Crystal & Symmetry & Case & Theory & Remark & Result & lab value \\
\hline
Cr2Pd2AgAu3 & Fmmm & - & DFT-PBEsol & - & formation energy 0.03 eV/atom & - \\
Al3 Ru2 & I4/mmm & +1.5% uniaxial strain parallel to [100] & DFT-HSE06 & - & calculated band gap 0.00 eV & - \\
Ti3MoSi4 & Pm & -4.5% biaxial strain in the (001) plane & SevenNet-l3i5 (machine-learned potential) & - & energy relative to the unstrained cell 42.94 meV/atom; mean in-plane stress, positive in tension -10.47 GPa & - \\
C$_{20}$H$_{12}$N$_{4}$S$_{4}$ & C2/c & at 3 GPa & HSE06+D3(BJ) & - & calculated smallest direct gap 1.797 eV & - \\
Al5 B1 N5 Sb1 & P3m1 & - & rSCAN & doubtful: it includes the strain energy of another functional's geometry & formation energy -1.07 eV/atom & - \\
Cu1 P1 S3 & P4$_{2}$/mnm & at 2 GPa & N12-SX & - & calculated smallest direct gap 2.453 eV & Cu1 P1 S3 (P42/mnm) at ambient pressure: band gap 2.2 eV (298 K, UV-vis diffuse reflectance) \\
Se1 Sr5 Te4 & C2/m & - & DFT-r2SCAN & - & formation energy -2.10 eV/atom & - \\
Rb3RuH6 & Fm-3m & at 3 GPa & DFT-HSE06 & - & largest spin moment on one atom 0.534 μB & - \\
Li2 Na2 O2 S2 Ti1 & C2/m & at 8 GPa & DFT-r2SCAN & - & calculated smallest direct gap 0.342 eV & - \\
stannous telluride & I4/mmm & - & DFT-r2SCAN & - & calculated band gap 0.00 eV & SnTe (rock salt): band gap 0.18 eV (300 K, direct) \\
vanadium(IV) sulfide & Pa$\bar{3}$ & - & PBEsol+SOC & doubtful: it includes the strain energy of another functional's geometry & energy relative to the octahedral (1T) structure 281.7 meV/atom & - \\
S2 Se2 Te2 W3 & P3m1 & (0001) plane strained biaxially by -2% & HSE06+D3(BJ) & - & calculated band gap 0.33 eV & - \\